DFT results

According to PBEsol, Cs3BO3 (cesium orthoborate) [P6_3/m, No. 176] (remark: doubtful) has a static εr of 6.
Experiment gives unstrained GeO2 (P42/mnm) a static permittivity of 14.5 (single crystal, in the basal plane, infrared reflectance). At the SG4 level, α-quartz germanium oxide [P3_121, No. 152] (-1.5% equibiaxial strain in (0001)) shows a static εr of 6.
In experiments on LaNbO4 (C2/c), the static permittivity is 19.3 (ceramic, at microwave frequency). At the PBEsol level, LaNbO4 (lanthanum orthoniobate) [P2/c, No. 13] shows a static εr of 18.
According to PBEsol, NaGeCl3 [R3c] (+1.5% biaxial strain in the (0001) plane) has a static εr of 7.
At the PBEsol level, Zn5MgS2Se4 [Cm, No. 8] (ε_[001] = -1%, uniaxial) shows a static εr of 9.
According to r2SCAN, CaAs2N4 [Cc, No. 9] has a static εr of 10.
According to r²SCAN+D3(BJ), zinc-blende magnesium selenide [F-43m, No. 216] (+2.4% biaxial (111) strain at constant perpendicular cell length) has a static εr of 7.
At the PBEsol level, Cu2MgSiSe4 [I-42m, No. 121] (remark: doubtful) shows a static εr of 11.
As measured, ZnS (zincblende, F-43m) has a static permittivity of 8.1. According to PBEsol, 9R-ZnS [R3m] has a static εr of 9.
At the PBEsol level, ordered In0.25Al0.75P0.5As0.5 [R3m, No. 160] (at 4 GPa) shows a static εr of 11.
According to PBEsol, Cs2Li2SeTe [P4mm] has a static εr of 9.
According to r2SCAN, BiAlScLiO6 [R3, No. 146] has a static εr of 14.